kyawthuite (bismuth antimonate) (C2/c) | r2SCAN meta-GGA (remark: without LO-TO splitting) | top optical phonon 774 cm⁻¹ [lab value: highest zone-centre phonon = 783 cm⁻¹ (powder, Raman)]
Ba3Ge2N2 (P21/m) | r2SCAN+rVV10 (remark: without LO-TO splitting) | top optical phonon 631 cm⁻¹
CaHf(SO4)3 (R3c) | r2SCAN meta-GGA (remark: without LO-TO splitting) | top optical phonon 1356 cm⁻¹
C18H18CoN4O6 (P-1) | r2SCAN+rVV10 (remark: without LO-TO splitting) | top optical phonon 3565 cm⁻¹
ThP2O7 (Pa-3) | r2SCAN meta-GGA (remark: has imaginary modes; without LO-TO splitting) | top optical phonon 1231 cm⁻¹
wurtz-kesterite Li2ZnSnS4 | r2SCAN meta-GGA (remark: without LO-TO splitting) | top optical phonon 390 cm⁻¹
corundum-type indium oxide | r2SCAN meta-GGA (remark: without LO-TO splitting) | top optical phonon 611 cm⁻¹ [lab value: highest zone-centre phonon = 590.3 cm⁻¹ (powder, room-temperature Raman scattering)]
K2MgMo2O8·2H2O (P-1) | r2SCAN meta-GGA (remark: without LO-TO splitting) | top optical phonon 3425 cm⁻¹
Tm2Ru2O7 (Fd-3m) | PBEsol+U (remark: without LO-TO splitting) | top optical phonon 731 cm⁻¹
Cu2TiF8 (C2/m) | r2SCAN meta-GGA (remark: without LO-TO splitting) | top optical phonon 633 cm⁻¹
CaSb2F12 (P-1) | r2SCAN+rVV10 (remark: without LO-TO splitting) | top optical phonon 701 cm⁻¹
ZnSnSbAs (Cc) | r2SCAN+rVV10 (remark: without LO-TO splitting) | top optical phonon 237 cm⁻¹
Ba2LaGaSe5 (P-1) | r2SCAN+rVV10 (remark: without LO-TO splitting) | top optical phonon 272 cm⁻¹
CuMnIn4S8 (R3m) | r2SCAN meta-GGA (remark: without LO-TO splitting) | top optical phonon 369 cm⁻¹
CeCo4B4-type DyRh4B4 | r2SCAN meta-GGA (remark: without LO-TO splitting) | top optical phonon 758 cm⁻¹
Ba2IrO6 (P63mc) | r2SCAN meta-GGA (remark: without LO-TO splitting) | top optical phonon 747 cm⁻¹
SrSn(SO4)2 (P-3) | r2SCAN meta-GGA (remark: has imaginary modes; without LO-TO splitting) | top optical phonon 1185 cm⁻¹
KYCu2O4 (P4/mmm) | r2SCAN meta-GGA (remark: without LO-TO splitting) | top optical phonon 580 cm⁻¹
BaTaTeO6 (P-31c) | r2SCAN meta-GGA (remark: has imaginary modes; without LO-TO splitting) | top optical phonon 703 cm⁻¹
Mg3WN3 (Cmcm) | r2SCAN meta-GGA (remark: without LO-TO splitting) | top optical phonon 812 cm⁻¹
Ba2Ga6O11 (Pnnm) | r2SCAN meta-GGA (remark: without LO-TO splitting) | top optical phonon 806 cm⁻¹
AgZrSi2O7 (C2) | r2SCAN meta-GGA (remark: without LO-TO splitting) | top optical phonon 1084 cm⁻¹
MgScVS4 (Imma) | r2SCAN meta-GGA (remark: without LO-TO splitting) | top optical phonon 374 cm⁻¹
barium thiosilicate (P21/m) | r2SCAN+rVV10 (remark: without LO-TO splitting) | top optical phonon 537 cm⁻¹
Sr5As2OS (P4/mmm) | r2SCAN+rVV10 (remark: without LO-TO splitting) | top optical phonon 407 cm⁻¹
La4RuCd (F-43m) | r2SCAN meta-GGA (remark: has imaginary modes; without LO-TO splitting) | top optical phonon 132 cm⁻¹
MgInGaS4 (I-4) | r2SCAN meta-GGA (remark: without LO-TO splitting) | top optical phonon 354 cm⁻¹
gamma-selenium dioxide | r2SCAN+rVV10 (remark: without LO-TO splitting) | top optical phonon 933 cm⁻¹
rock-salt lutetium nitride | r2SCAN meta-GGA (remark: without LO-TO splitting) | top optical phonon 226 cm⁻¹ [lab value: LuN (Fm-3m): highest zone-centre phonon = 273 cm⁻¹ (film, far-infrared FTIR)]
BaSnN2 (I-42d) | r2SCAN meta-GGA (remark: without LO-TO splitting) | top optical phonon 681 cm⁻¹
ZrSi2-type hafnium digermanide | r2SCAN meta-GGA (remark: without LO-TO splitting) | top optical phonon 240 cm⁻¹
Cu2MgSnS4 (I-42m) | r2SCAN meta-GGA (remark: without LO-TO splitting) | top optical phonon 367 cm⁻¹